First-principles data

At the LAK level, AgMg (space group R-3m, rhombohedral) shows a volume of 20 Å³ per atom. In the lab, AgMg (Pm-3m) shows a volume of 18.16 Å³/atom (diffraction).

At the GGA-PBE level, aurous bromide (AuBr) (space group I41/amd, tetragonal) (under 6 GPa) shows a volume of 25 Å³ per atom. Measurements on AuBr (I41/amd) at ambient pressure find a volume of 27.85 Å³/atom (diffraction).

According to GGA-PBEsol, HfNiSi4 (space group P2/c, monoclinic) has a volume of 15 Å³ per atom.

According to GGA-PBE, Pb2HfSnO6 (space group P4/mmm, tetragonal) has a volume of 14 Å³ per atom.

According to r²SCAN, NbZr2O6 (space group P-3m1, trigonal) has a volume of 11 Å³ per atom.

According to rVV10, sodium yttrium tetrafluoride (NaYF4) (space group R-3m, rhombohedral) has a volume of 14 Å³ per atom.

According to r²SCAN, Ca3CdO4 (space group Cmmm, orthorhombic) (ε_[100] = -0.5%, uniaxial) has a volume of 14 Å³ per atom.

At the r²SCAN+D3(BJ) level, ZrSn2S5Se (space group P3m1) shows a volume of 23 Å³ per atom.

At the PBE+U level, Ni2P3O10 (space group P21/m) shows a volume of 12 Å³ per atom.

According to r²SCAN, NiTiO3 (space group R3c) (-2% biaxial strain in the (0001) plane) has a volume of 10 Å³ per atom. In experiments on unstrained NiTiO3 (R-3), the volume is 10.08 Å³/atom (diffraction).

At the PET-OMAD-S (machine-learned potential) level, ordered Mg0.5Zn0.5O (space group I41/amd, tetragonal) (ε_[100] = +1%, uniaxial) shows a volume of 10 Å³ per atom.

According to PET-MAD-S 1.6 (machine-learned potential), ordered Mg0.6Zn0.4O (space group R-3m, rhombohedral) (under 2 GPa) has a volume of 9 Å³ per atom.